| Crystal | Symmetry | Case | Theory | Remark | Result | experimental value |
|---|---|---|---|---|---|---|
| CoMnP | #62 | - | DFT-PBEsol | - | calculated density 7.403 g/cm3; ⟨d_NN⟩ 2.230 angstrom; lattice parameter a 5.772 angstrom; cell length b 3.413 angstrom; lattice parameter c 6.597 angstrom; shortest interatomic distance involving Co 2.159 angstrom | a = 5.947, b = 3.504, c = 6.726 Å (diffraction, on the paper's own axes) |
| ordered Na0.5Li0.5S | #194 | +2.25% biaxial strain parallel to (0001) | DFT-PBE | - | m_e* 0.41 mₑ | - |
| PdAu3Sn | #156 | - | PET-OMat-S (machine-learned potential) | - | V/N 20.2 Å3/atom | - |
| YScAl2O6 | #121 | - | SevenNet-l3i5 (machine-learned potential) | without LO-TO splitting | highest-frequency Γ mode without LO–TO splitting 768 cm⁻¹ | - |